DFT results

Compound & Symmetry & Theory & Volume [Å³ per atom] & experimental value \\
\hline
BaPd2Cd9 & I41/amd & DFT-r2SCAN & 22.1 & - \\
Sc$_3$MgRu$_2$ & P4/mmm & DFT-r2SCAN & 18.9 & - \\
Rb$_2$AgRhBr$_6$ & P$\bar{3}$m1 & r2SCAN+rVV10 & 30.6 & - \\
(CH9N6)(C2H3O2N6) & P-1 & HSE06+D3 & 8.9 & volume 9.03 Å³/atom (173 K, diffraction) \\
Os2Al3 & I4/mmm & r2SCAN+rVV10 & 13.6 & - \\
KLi$_3$Te$_2$ & C2/m & DFT-r2SCAN & 27.7 & - \\
ZrTaC$_2$ & P4/mmm & DFT-r2SCAN & 12.0 & - \\
Sr$_3$ZnO & Pm$\bar{3}$m & DFT-r2SCAN & 27.5 & - \\
Ba$_4$Ta$_2$O$_9$ & P$\bar{6}$2m & r2SCANh & 17.3 & Ba4Ta2O9 (P63/m): volume 17.83 Å³/atom (diffraction) \\
TiPt$_2$ & I4/mmm & DFT-r2SCAN & 15.6 & - \\
Rb$_3$AgSi$_4$ & Pmmn & DFT-r2SCAN & 32.2 & - \\
Au$_4$Tl$_2$Si & C2/m & DFT-r2SCAN & 22.6 & - \\
Cs3Tl7Bi4 & C2/m & r2SCAN+rVV10 & 36.6 & - \\
Tb$_2$MgNi$_2$ & P4/mbm & r2SCAN+rVV10 & 19.8 & - \\
TiMoN$_2$ & P$\bar{6}$m2 & DFT-r2SCAN & 9.7 & - \\
Li$_2$LaTa$_2$O$_7$ & I4/mmm & DFT-r2SCAN & 12.0 & volume 12.25 Å³/atom (diffraction) \\
gallium sesquitelluride (Ga$_2$Te$_3$) & Cc & HSEsol & 30.6 & - \\
Ca$_3$Ni$_4$Ga$_4$ & I$\bar{4}$3m & DFT-r2SCAN & 17.9 & - \\
Sm$_2$Rh$_3$Ga$_9$ & Cmcm & DFT-r2SCAN & 16.8 & - \\
Ba$_4$Se$_3$Br & I4/mmm & r2SCAN+rVV10 & 35.6 & - \\
SrTeO4 & Pbcn & r2SCAN+rVV10 & 15.2 & volume 15.40 Å³/atom (295 K, diffraction) \\
Fe$_3$CrV$_4$O$_{16}$ & P2/m & r2SCAN+U & 11.8 & - \\
GaAlBr$_4$ & Pnna & DFT-HSE06 & 37.1 & - \\
Zr2ZnAl3 & P63/mmc & DFT (LDA) & 16.6 & - \\
MgRhBi & Cmcm & r2SCAN+rVV10 & 19.3 & - \\
Na$_3$Sn & I4/mmm & DFT-r2SCAN & 27.6 & - \\
V$_2$Si & Pnma & DFT-r2SCAN & 13.3 & - \\
Cu$_2$MgGeTe$_4$ & I$\bar{4}$ & r2SCAN+rVV10 & 28.0 & - \\
Co$_7$Ga$_3$ & C2/m & DFT-r2SCAN & 11.6 & - \\
KCuS & Pnma & DFT-r2SCAN & 29.4 & - \\
KNbOI4 & C2 & DFT-HSE06 & 37.6 & - \\
Sr$_2$Zn$_7$ & Cmcm & DFT-r2SCAN & 19.6 & - \\